Computed values

PBE run on AgInTe2 (R3m), -0.8% biaxial strain in the (11-20) plane finished: lattice constant a = 4.651 Å, lattice constant c = 22.30 Å, density = 5.654 g/cm³, mean distance to the nearest neighbour = 2.796 Å, shortest distance from In to its first shell of neighbours = 2.761 Å, longest distance from In to its first shell of neighbours = 2.958 Å; vs lab value: unstrained AgInTe2 (chalcopyrite, I-42d): density = 6.05 g/cm³ (298 K)
PBE run on Sc2GaAl2N5 (C2/m) finished: energy of formation = -1.20 eV/atom
LDA run on NiAl (R-3m), -0.8% biaxial strain in the (0001) plane finished: density of states within about 0.2 eV of the Fermi level = 0.382 states/eV per atom, mean Fermi velocity = 6.442 10⁵ m/s, energy relative to the unstrained cell = 1.590 meV/atom, mean in-plane stress, positive in tension = -2.760 GPa
r2SCAN run on NbCrAlC (P-6m2) finished: density of states within about 0.2 eV of the Fermi level = 0.600 states/eV per atom
rSCAN run on MgPbO2, sheet (remark: doubtful) finished: electron affinity = 1.48 eV
r2SCAN run on CoTe (P6_3/mmc) finished: volume = 17.2 Å³/atom
r2SCAN run on ZrSiO4 (P2_1) finished: volume = 10.0 Å³/atom; vs lab value: ZrSiO4 (I41/amd): volume = 10.94 Å³/atom (diffraction)
PBE+D3(BJ) run on SiO2 (Pna2_1), -3% biaxial strain in the (001) plane finished: mean electron mass = 0.53 m_e; vs lab value: SiO2 (amorphous): electron mass = 0.5 m_e (film, tunnelling effective mass, thermally grown thin oxide, Fowler-Nordheim tunnelling)
r²SCAN+SOC run on litharge (PbO) finished: mean electron mass = 0.33 m_e
PBE run on 51R-SiC (remark: doubtful: it includes the strain energy of another functional's geometry) finished: energy of formation = -0.25 eV/atom; vs lab value: SiC (phase not stated): formation enthalpy = -65.29 kJ/mol (298.15 K)
PET-MAD-S 1.6 (machine-learned potential) run on NbW2MoSi8 (P2/m) finished: lowest optical phonon at the zone centre (negative if imaginary) = 135.3 cm⁻¹
r²SCAN+D3(BJ) run on HgBrI (P-4m2) finished: calculated band gap = 1.31 eV; vs lab value: HgBrI (alloy, Cmc21): band gap = 2.7 eV (approximate absorption edge from UV-vis diffuse reflectance)
PBEsol run on GaB4N3P2 (R3m), +2% biaxial strain in the (0001) plane finished: strain normal to the (0001) plane = -0.524 %
r²SCAN+rVV10 run on In2Al4N3Sb3 (P3m1), on the lattice of Ga2Al4N3Sb3 finished: density of states within about 0.4 eV of the Fermi level = 0.256 states/eV per atom
GFN1-xTB (tight binding) run on GeBi4Te7 (P-3m1), -0.5% uniaxial strain along [0001] finished: energy relative to the unstrained cell = 0.075 meV/atom, uniaxial stress, positive in tension = -0.145 GPa
r2SCAN run on cubic perovskite BaIrO3 finished: density of states within about 0.2 eV of the Fermi level = 0.778 states/eV per atom
PET-MAD-S 1.6 (machine-learned potential) run on Nb2S5 (Cmmm) finished: volume = 24.9 Å³/atom
r2SCAN run on SrRuO3 (I4/mcm), +1.5% biaxial strain in the (110) plane finished: density of states within about 0.2 eV of the Fermi level = 0.274 states/eV per atom, spin polarisation near the Fermi level = -78.60 %, largest spin moment on one atom = 1.461 μB, energy relative to the unstrained cell = 6.247 meV/atom, mean in-plane stress, positive in tension = 5.416 GPa; vs lab value: unstrained SrRuO3 (Pnma): ordered moment = 1.4 μB (for Ru, neutron powder diffraction)
r²SCAN+rVV10 run on PbSi3C3Sn (P3m1), +0.8% biaxial strain in the (0001) plane finished: energy relative to the unstrained cell = 2.390 meV/atom, mean in-plane stress, positive in tension = 3.215 GPa
PET-OMat-S (machine-learned potential) run on Cu2GaAlTe4 (I-4), +1% biaxial strain in the (001) plane finished: volume = 28.3 Å³/atom
SevenNet-0 (machine-learned potential) run on Ba2TiPbO6 (P4/mmm) finished: bulk modulus = 118 GPa
PBEsol run on Rb2AgMnF6 (Fm-3m), -0.8% uniaxial strain along [111] finished: lattice constant a = 8.570 Å, density = 4.725 g/cm³, mean distance to the nearest neighbour = 2.196 Å, shortest distance from Rb to its first shell of neighbours = 3.018 Å, longest distance from Rb to its first shell of neighbours = 3.048 Å, mean transverse strain = 0.310 %
PBEsol run on V2TaMoP4 (P-6m2), -3% biaxial strain in the (0001) plane finished: density of states within about 0.4 eV of the Fermi level = 0.384 states/eV per atom
r2SCAN run on BaLiTeF (P4/nmm), -2.4% biaxial strain in the (110) plane finished: volume = 24.1 Å³/atom
r2SCAN run on LiHg2Si2 (P4/mbm), on the lattice of LiRh2Si2 (remark: doubtful) finished: density of states within about 0.2 eV of the Fermi level = 0.242 states/eV per atom
r2SCAN run on InGa2Sb3 (I-4m2) (remark: doubtful: the gap is so narrow that the bands may be inverted) finished: hole mass (harmonic mean over directions) = 0.043 m_e
PBE+D3(BJ) run on SnPtS4 (C2/m) finished: mean electron mass = 0.41 m_e
SevenNet-l3i5 (machine-learned potential) run on Ba3ZrTi2O9 (P4mm) finished: volume = 14.0 Å³/atom
PBE run on MnCr2TiO6 (R3) (remark: doubtful: it includes the strain energy of another functional's geometry) finished: energy of formation = -2.25 eV/atom
PBE run on In2GaN3 (Cmc2_1) finished: volume = 14.5 Å³/atom
PBE run on double perovskite Cs2AgInBr6 (Fm-3m) finished: bulk modulus = 22 GPa
GFN1-xTB (tight binding) run on GaIn6P7 (R3m), -1.6% biaxial strain in the (0001) plane finished: volume = 25.4 Å³/atom